r²SCAN run on Ti3Pt2Zn in Pmma finished: density of states within about 0.4 eV of the Fermi level = 0.635 states/eV per atom, spin polarisation near the Fermi level = 11.99 %, largest spin moment on one atom = 0.668 μB
PET-OMAD-S (machine-learned potential) run on WMoC2 in Imm2, S substituting for C (next to 4 Mo and 2 W), 1 in 16 finished: substitution energy = 0.5 eV
PBEsol run on UAu₂Sn in R-3m, no. 166, As-on-Sn substitution, 1-in-8 replacement finished: substitution energy = 0.6 eV
HSE06 run on cubic STO in Pm-3m, no. 221 finished: calculated widest gap near the Fermi level = 3.297 eV, calculated gap between filled and empty levels = 3.297 eV; vs measured: band gap = 3.2 eV (powder, photoelectrochemical photocurrent spectrum)
HSE03 run on CuPdCo8Ni in Cm finished: calculated band gap = 0.0 eV
PET-OMat-S (machine-learned potential) run on LaY2RhPd2Sn3 in Amm2 finished: energy of formation = -0.9 eV/atom
vdW-DF-cx run on BaAuFeF₆ in C2, no. 5 finished: net moment = 0.6 μB/atom
BEEF-vdW run on Fe₄ZnGa(110) surface in C2/m, no. 12, film 10.5 angstroms in thickness finished: work function = 4.1 eV